DFT (r2SCAN) gives La6CuCd in P-6 a formation energy of -0.10 eV/atom.
hybrid DFT (HSE06) gives Cs2SnGe in I-4c2 a theoretical least direct gap of 1.32 eV and a theoretical band gap with spin-orbit coupling of 1.31 eV.
DFT (r2SCAN) predicts that Zn$_3$InAlO$_6$ in R3m has a magnetic moment of 0.00 μB/atom.
r2SCAN+rVV10 gives the (3-2-12) surface of CsTaBr$_6$ in R-3 a surface energy of 0.19 J/m2.
r2SCAN+rVV10 predicts that In$_4$Bi$_3$ in P2$_1$/m has a theoretical band gap of 0.00 eV.
DFT (r2SCAN) gives the (100) surface of Ga3N2O2F11 in C2/c a surface energy of 0.06 J/m2.
hybrid DFT (HSE06) predicts that Li$_2$PdC$_2$ in P-3m1 has a static dielectric constant of 14.6.
DFT (r2SCAN) gives the (110) surface of B2 LaMg in Pm-3m a surface energy of 0.83 J/m2.
DFT (r2SCAN) predicts that HfOBr$_2$ in Immm has a shear modulus of 22 GPa and a Young's modulus of 54 GPa.
DFT-PBEsol gives La$_2$Si$_2$ON$_4$ in P2$_1$ a bulk modulus of 147 GPa.
DFT (r2SCAN) predicts that the (22-3) surface of Ba$_3$Tb$_4$O$_9$ in P2$_1$ has a surface energy of 0.96 J/m2.
linear response in r2SCAN gives Li$_2$Cu in Fmmm (spin-orbit: if heavy) an electron-phonon coupling λ of 0.33.
DFT (r2SCAN) gives Ti5VC4 in C2/m a phonon-limited resistivity at 300 K along the best direction of 57.97 μΩ cm.
DFT (r2SCAN) gives Li$_2$Zn$_3$Ge$_3$O$_4$N$_4$ in P-4 (temperature: 300) a lattice thermal conductivity along c at 300 K by the Boltzmann equation in r2SCAN of 9.47 W/(m K).
DFT (r2SCAN) gives ZrNb3In2C2 in P3m1 a density of 7.91 g/cm³, an energy above competing phases of 13 meV/atom, a cohesive energy of 6.23 eV/atom and a states at Fermi level of 0.33 per eV per atom.
r2SCAN+rVV10 predicts that Ra$_4$Ba$_4$PtHf$_7$O$_{24}$ in P-3m1 has a shear modulus of 78 GPa and a Young's modulus of 200 GPa.
r2SCAN+rVV10 predicts that enargite-type Cu$_3$PS$_4$ has a formation energy of -0.38 eV/atom.
r2SCAN+rVV10 predicts that the (110) surface of CsRbTlAsTe$_3$ in P2$_1$3 has a surface energy of 0.26 J/m2.
DFT (r2SCAN) gives YHf$_3$O$_3$N$_3$ in R-3 a formation energy of -2.76 eV/atom.
DFT (r2SCAN) predicts that Pb3O4 in P42/mbc has a volume of 18.8 Å³/atom. In the lab, it shows a volume of 18.20 Å³/atom (293 K, diffraction).
DFT (r2SCAN) predicts that MnIrO$_4$ in Cmmm has a formation energy of -1.44 eV/atom.
DFT (r2SCAN) predicts that SrAgAl$_3$ in I4mm has a magnetic moment of 0.00 μB/atom.
r2SCAN+rVV10 gives SnMo4Tc2Se8 in P-1 a density of 7.14 g/cm³ and a cohesive energy of 4.78 eV/atom.
DFT (r2SCAN) predicts that La$_3$AuIn$_2$Se$_8$ in I-42d has a volume of 28.2 Å³/atom.